First-principles data

cubic Al1 Co1 Ti1 V1 (F-43m) by PBEsol+DMFT → largest persistent d-electron local moment in the paramagnet 2.543 μ_B, maximum instantaneous local moment of a d shell 2.910 μ_B
tetragonal Co1 Fe1 Mn1 Pd1 (P4mm) by PBEsol → softest optical mode frequency at q = 0 (negative if unstable) 129.1 cm⁻¹
TiAl3-type Pd3In, Cu_Pd center (site 1 of 2), 1 out of 24 by r2SCAN → DOS within ~0.4 eV of EF 0.413 states/eV per atom
In4AsNSb2 (Pm) by N12 → heat of formation 0.1 eV atom⁻¹
ZrCuGa (F-43m), (110) surface, 6.3 Å film by LDA → DOS within ~0.2 eV of EF 0.849 states/eV per atom
CdZnSSe (R3m), neutral Se vacancy (site 3 of 4), 48-atom cell by HSE06 → calculated largest Eg near the Fermi energy 1.379 eV, calculated gap between the highest occupied and lowest unoccupied levels 1.379 eV; vs lab value: Cd0.5Zn0.5S0.5Se0.5 (wurtzite, P63mc): band gap 2.45 eV (film, 300 K, optical transmission)
Zr4GaSb (P4/mcc), neutral H interstitial, 24-atom cell by r2SCAN → maximum displacement of a host atom from its unrelaxed position 0.057 Å
Ga7N3Sb3As (P1) by HSE06 → ρ_calc 6.101 g/cm³, mean nearest-neighbor separation 2.188 Å, cell length a 6.494 Å, b-axis length 6.506 Å, c 6.540 Å, avg. distance from As to its 4 NNs 2.475 Å
tetragonal Ba1 Ge3 Zn1 (I4mm), Au_Zn center, 1 out of 5 by BEEF-vdW (remark: doubtful: it includes the strain energy of another functional's geometry) → substitution energy -0.5 eV
rhombohedral Br12 Mo1 Rb2 W1 (R-3m) by LDA → magnetic moment per atom 0.1 μ_B/atom
tetragonal Ir1 Ni2 Pd1 Si2 (P4mm), Pd_Si× center (next to 1 Ir, 4 Ni and 4 Pd), 24-atom supercell by PBEsol+DMFT → largest persistent d-electron local moment in the paramagnet 0.135 μ_B, maximum instantaneous local moment of a d shell 0.986 μ_B
monoclinic F4 Zr1 (P21/c), (001) face, film thickness 11.5 Å by r2SCAN → IP 10.5 eV